First-principles data

Crystal; Space group; Method; Result; measured
ordered InSb0.25As0.75; P-43m, no. 215; GGA-PBEsol; "D_calc 5.608 g/cm3; mean NN distance 2.672 angstrom; lattice constant a 6.202 angstrom; average distance between Sb and its 4 nearest neighbours 2.773 angstrom; average distance between As and its 4 nearest neighbours 2.658 angstrom"; -
ordered GaAl0.5In0.5O3; R3, no. 146; GGA-PBE; "D_calc 5.981 g/cm3; mean NN distance 1.955 angstrom; lattice constant a 5.127 angstrom; unit cell dimension c 13.80 angstrom; average distance between Al and its 6 nearest neighbours 1.949 angstrom; average distance between In and its 6 nearest neighbours 2.192 angstrom"; -
ordered Hf0.75Zr0.25O2; I-42m, no. 121; GGA-PBEsol; "D_calc 9.543 g/cm3; mean NN distance 2.069 angstrom; lattice constant a 5.048 angstrom; unit cell dimension c 10.30 angstrom; average distance between Hf and its 4 nearest neighbours 2.068 angstrom; average distance between Zr and its 4 nearest neighbours 2.070 angstrom"; -
ordered Al0.25Ga0.75Sb; P-43m, no. 215; GGA-PBE; "D_calc 4.994 g/cm3; mean NN distance 2.692 angstrom; lattice constant a 6.219 angstrom; average distance between Ga and its 4 nearest neighbours 2.692 angstrom; average distance between Al and its 4 nearest neighbours 2.695 angstrom"; -
Ti8AlVC3N3; P3m1, no. 156; GGA-PBE; "D_calc 4.817 g/cm3; mean NN distance 2.201 angstrom; lattice constant a 3.011 angstrom; unit cell dimension c 23.67 angstrom; average distance between Al and its 12 nearest neighbours 2.932 angstrom; average distance between V and its 12 nearest neighbours 2.923 angstrom"; -
CsAg3Cl4; Pm-3m; GGA-PBEsol; "D_calc 4.839 g/cm3; mean NN distance 2.950 angstrom; lattice constant a 5.900 angstrom; average distance between Cs and its 6 nearest neighbours 2.950 angstrom; average distance between Ag and its 6 nearest neighbours 2.950 angstrom"; -
In6Ga2P6AsSb; Cm; GGA-PBE; "D_calc 4.751 g/cm3; mean NN distance 2.517 angstrom; lattice constant a 27.59 angstrom; unit-cell parameter b 4.217 angstrom; unit cell dimension c 7.303 angstrom; ∠(a, c) of the conventional cell 95.25 degrees"; -
ordered Ga0.75Al0.25As0.5P0.25Sb0.25; Pm, no. 6; GGA-PBE; "D_calc 4.571 g/cm3; mean NN distance 2.466 angstrom; lattice constant a 7.099 angstrom; unit-cell parameter b 4.103 angstrom; unit cell dimension c 13.65 angstrom; ∠(a, c) of the conventional cell 100.0 degrees"; -
Y3Se2S; Immm, no. 71; GGA-PBEsol; "D_calc 5.703 g/cm3; mean NN distance 2.748 angstrom; lattice constant a 3.948 angstrom; unit-cell parameter b 5.601 angstrom; unit cell dimension c 12.03 angstrom; average distance between S and its 6 nearest neighbours 2.727 angstrom"; -
AgGaSeS; I212121, no. 24; GGA-PBEsol; "D_calc 5.271 g/cm3; mean NN distance 2.390 angstrom; lattice constant a 5.693 angstrom; unit-cell parameter b 5.878 angstrom; unit cell dimension c 10.87 angstrom; average distance between S and its 4 nearest neighbours 2.408 angstrom"; -
LaLuY2O6; Pm, no. 6; GGA-PBEsol; "D_calc 7.092 g/cm3; mean NN distance 2.248 angstrom; lattice constant a 5.809 angstrom; unit-cell parameter b 3.664 angstrom; unit cell dimension c 6.466 angstrom; ∠(a, c) of the conventional cell 90.69 degrees"; -
ordered Hf0.5Zr0.5Si0.5Ge0.5O4; I-4m2, no. 119; GGA-PBE; "D_calc 5.957 g/cm3; mean NN distance 1.775 angstrom; lattice constant a 6.714 angstrom; unit cell dimension c 6.164 angstrom; average distance between Si and its 4 nearest neighbours 1.647 angstrom; average distance between Ge and its 4 nearest neighbours 1.755 angstrom"; -
ordered Si0.5Ge0.5C; P-4m2, no. 115; GGA-PBE; "D_calc 4.574 g/cm3; mean NN distance 1.927 angstrom; average distance between Si and its 4 nearest neighbours 1.908 angstrom; average distance between Ge and its 4 nearest neighbours 1.982 angstrom"; -
CSi3; Cm, no. 8; GGA-PBEsol; "D_calc 2.792 g/cm3; mean NN distance 2.041 angstrom; average distance between C and its 4 nearest neighbours 1.979 angstrom"; -
ordered Mg1.5Zn0.5Si0.5Ge0.5O4; P3m1, no. 156; GGA-PBEsol; "D_calc 4.053 g/cm3; mean NN distance 1.807 angstrom; lattice constant a 5.966 angstrom; unit cell dimension c 4.878 angstrom; average distance between Si and its 4 nearest neighbours 1.658 angstrom"; -
K2Se3; Cmc21, no. 36; GGA-PBE; "D_calc 3.272 g/cm3; mean NN distance 2.793 angstrom; lattice constant a 7.685 angstrom; unit-cell parameter b 10.75 angstrom; unit cell dimension c 7.744 angstrom; average distance between K and its 8 nearest neighbours 3.487 angstrom"; density = 3.31 g/cm³ (directly measured, not X-ray density), a = 7.692, b = 10.408, c = 7.717 Å (diffraction, on the paper's own axes)
Nb2VC3; Immm, no. 71; GGA-PBEsol; "D_calc 7.319 g/cm3; mean NN distance 2.150 angstrom; lattice constant a 3.075 angstrom; unit-cell parameter b 4.366 angstrom; unit cell dimension c 9.220 angstrom; average distance between Nb and its 6 nearest neighbours 2.193 angstrom"; -
Ca2ZnBN3; I4/mmm, no. 139; GGA-PBE; "D_calc 3.440 g/cm3; mean NN distance 1.837 angstrom; lattice constant a 4.944 angstrom; unit cell dimension c 15.67 angstrom; average Ca nearest-neighbor distance 2.375 angstrom; average Zn nearest-neighbor distance 1.940 angstrom"; -
ordered In0.5Ga0.5Sb0.5P0.5; I212121, no. 24; GGA-PBEsol; "D_calc 5.256 g/cm3; mean NN distance 2.498 angstrom; lattice constant a 5.964 angstrom; unit-cell parameter b 5.987 angstrom; unit cell dimension c 11.94 angstrom; average distance between Sb and its 4 nearest neighbours 2.719 angstrom"; -
In2ScGaAl2N6; Cm, no. 8; GGA-PBE; "D_calc 5.072 g/cm3; mean NN distance 1.980 angstrom; lattice constant a 12.27 angstrom; unit-cell parameter b 3.342 angstrom; unit cell dimension c 7.942 angstrom; ∠(a, c) of the conventional cell 104.1 degrees"; -
YTaBr2Cl6; P1, no. 1; PBE+D3(BJ); "D_calc 3.638 g/cm3; mean NN distance 2.420 angstrom; lattice constant a 6.335 angstrom; unit-cell parameter b 6.356 angstrom; unit cell dimension c 7.532 angstrom; average Cl nearest-neighbor distance 2.393 angstrom"; -
Mg2Ga3AlO8; R-3m; GGA-PBEsol; "D_calc 4.791 g/cm3; mean NN distance 1.954 angstrom; lattice constant a 5.888 angstrom; unit cell dimension c 14.30 angstrom; average distance between Mg and its 4 nearest neighbours 1.967 angstrom"; -
NdMn6Si5Ge; P6mm; GGA-PBE; "D_calc 6.465 g/cm3; mean NN distance 2.468 angstrom; lattice constant a 5.070 angstrom; unit cell dimension c 7.926 angstrom; average distance between Ge and its 6 nearest neighbours 2.617 angstrom; average distance between Si and its 6 nearest neighbours 2.490 angstrom"; -
ordered Zn0.5Cd0.5SnO3; Cm, no. 8; GGA-PBE; "D_calc 6.203 g/cm3; mean NN distance 2.052 angstrom; lattice constant a 12.52 angstrom; unit-cell parameter b 3.293 angstrom; unit cell dimension c 6.865 angstrom; ∠(a, c) of the conventional cell 104.8 degrees"; -
ordered Bi2Te1.5S0.5Se; Pm, no. 6; PBE+D3(BJ); "D_calc 7.714 g/cm3; mean NN distance 2.915 angstrom; lattice constant a 7.351 angstrom; unit-cell parameter b 4.243 angstrom; unit cell dimension c 10.03 angstrom; ∠(a, c) of the conventional cell 104.3 degrees"; -
Ga2O3; Pbcn; GGA-PBE; "D_calc 6.325 g/cm3; mean NN distance 1.965 angstrom; lattice constant a 7.465 angstrom; unit-cell parameter b 5.079 angstrom; unit cell dimension c 5.191 angstrom; average distance between Ga and its 6 nearest neighbours 2.039 angstrom"; Ga2O3 (α, R-3c): density = 6.46 g/cm³
CsRbSnBr2I4; Cm, no. 8; GGA-PBE; "D_calc 4.092 g/cm3; mean NN distance 3.014 angstrom; lattice constant a 14.37 angstrom; unit-cell parameter b 8.354 angstrom; unit cell dimension c 8.336 angstrom; ∠(a, c) of the conventional cell 125.4 degrees"; -
ThSc3As4; Pm-3m, no. 221; r²SCAN; "D_calc 6.037 g/cm3; mean NN distance 2.840 angstrom; lattice constant a 5.681 angstrom; average distance between Th and its 6 nearest neighbours 2.840 angstrom; average distance between Sc and its 6 nearest neighbours 2.840 angstrom"; -
CaY2Te3Se; Pm, no. 6; GGA-PBEsol; "D_calc 5.137 g/cm3; mean NN distance 2.953 angstrom; lattice constant a 7.320 angstrom; unit-cell parameter b 4.233 angstrom; unit cell dimension c 7.540 angstrom; ∠(a, c) of the conventional cell 109.9 degrees"; -
ZrHf2TiO8; C222; GGA-PBE; "D_calc 6.328 g/cm3; mean NN distance 2.018 angstrom; lattice constant a 5.597 angstrom; unit-cell parameter b 10.44 angstrom; unit cell dimension c 5.605 angstrom; average distance between Ti and its 6 nearest neighbours 1.999 angstrom"; -
Ca4SiI2Br2; P-42m, no. 111; DFT-LDA; "D_calc 3.082 g/cm3; mean NN distance 2.935 angstrom; lattice constant a 6.902 angstrom; unit cell dimension c 6.809 angstrom; average distance between Br and its 4 nearest neighbours 3.014 angstrom; average distance between I and its 4 nearest neighbours 3.072 angstrom"; -
In2GaAlAs4; Pmm2; GGA-PBEsol; "D_calc 5.122 g/cm3; mean NN distance 2.511 angstrom; lattice constant a 4.160 angstrom; unit-cell parameter b 8.310 angstrom; unit cell dimension c 5.870 angstrom; average distance between As and its 4 nearest neighbours 2.547 angstrom"; -